DFT results

## Cu2FeGa (No. 123)
HSE06 results
average DOS within approximately ±0.2 eV of the Fermi level: 0.374 states/eV per atom
spin polarization around the Fermi energy: -39.03 %
maximum atom-resolved spin moment: 3.071 Bohr magnetons

## MgO4Sn3 (No. 107), +2.4% shear deformation between [110] and [001]
LDA results
electron band mass: 0.46 mₑ

## CrMn6Ti5 (No. 71), uniaxially strained by +3% along [010]
PBEsol results
average DOS within approximately ±0.4 eV of the Fermi level: 0.961 states/eV per atom
E_strain: 10.85 meV/atom
uniaxial normal stress (compression negative): 9.057 GPa

## TaZn3 (No. 139)
PBEsol results
lowest zone-center optical phonon frequency (negative if imaginary): 88.87 1/cm

## Fe3NiPd2 (No. 12), at a pressure of 9 GPa
HSE12s results
theoretical energy band gap: 0.00 eV

## C4H7N3S2 (P21/c)
DD-RSH-CAM results
remark: doubtful: the cells may differ in a second way, such as a distortion that only some of them made, so their differences needn't come from the stated change
theoretical direct band gap: 4.042 eV

## ClCsGeO6 (No. 149)
optB88-vdW results
remark: doubtful
orientationally averaged effective hole mass (harmonic average): 5.865 mₑ

## InPd4SbSn2 (No. 25)
AM05 results
remark: doubtful: it includes the strain energy of another functional's geometry
formation energy: -0.48 eV per atom

## MgCu4Sn-type MgNi4Y
mBEEF results
volume per atom: 13.9 A^3/atom

## Ag2CuF4 (No. 64), +0.5% biaxial strain parallel to (001)
SCAN results
net magnetization: 0.14 μB/atom

## AgAsKLi (No. 160)
MACE-MPA-0 (machine-learned potential) results
modulus of rigidity (Hill average): 14.11 GPa
isotropic Young's modulus in the Voigt–Reuss–Hill (VRH) scheme: 35.49 GPa
elastic stiffness coefficient c11: 78.97 GPa
elastic stiffness coefficient c12: 23.61 GPa
elastic stiffness coefficient c13: 2.35 GPa
elastic stiffness coefficient c33: 33.21 GPa

## La4Al3InO12 (P-1)
PBEsol results
volume per atom: 11.6 A^3/atom

## Pb3Cd2S5 (R3m)
EV93 results
theoretical direct band gap: 1.554 eV

## Al5GaN5As (P1)
PBEsol results
polycrystalline longitudinal sound velocity: 8.384 km/s
speed of sound (shear waves, polycrystal): 4.736 km/s
θD from elastic constants: 681.7 K

## AlCu2Pt (No. 123)
PBEsol results
θD from elastic constants: 343.3 K

## C16H10ZnN4O2 (No. 2)
PET-OMAD-S+D3(BJ) (machine-learned potential) results
remark: doubtful: it relaxed to a cell whose proportions differ from the given one's by over 8%; without LO-TO splitting
highest optical phonon frequency at Γ: 3109 1/cm

## Fe3Ir (No. 194)
revTPSS results
remark: doubtful: it includes the strain energy of another functional's geometry
formation energy: 0.04 eV per atom

## InSbSe2 (No. 123)
PBEsol results
formation energy: -0.28 eV per atom

## Fe3Sn2 (R-3m), +2% uniaxial strain along [0001]
PBEsol results
lattice parameter a: 5.231 angstrom
lattice constant c: 19.83 angstrom
volumetric mass density: 8.587 g cm⁻³
average distance from each atom to its closest neighbor: 2.565 angstrom
shortest Sn–neighbor distance in the first coordination shell: 2.619 angstrom
d_max from Sn to its first coordination shell: 3.022 angstrom
measured: unstrained Fe3Sn2 (R-3m): a = 5.34, c = 19.8 Å

## Mo2Pt2Se5Te3 (Pm), on the lattice of Hf2Pt2Se5Te3
HSE06 results
net magnetization: 0.11 μB/atom

## Cr6GaGe (No. 200)
SCAN results
average DOS within approximately ±0.2 eV of the Fermi level: 0.750 states/eV per atom

## silver tetrachloroaurate (AgAuCl4) (No. 12), +4.5% uniaxial deformation along [001], cell otherwise fixed
r²SCANh results
theoretical direct band gap: 1.952 eV

## Co3Cu2Ni2 (No. 12)
r2SCAN results
average DOS within approximately ±0.2 eV of the Fermi level: 0.856 states/eV per atom
spin polarization around the Fermi energy: -66.96 %
maximum atom-resolved spin moment: 1.986 Bohr magnetons

## BiCuO2 (No. 11), -2.25% biaxial strain parallel to (001)
LAK results
theoretical direct band gap: 1.374 eV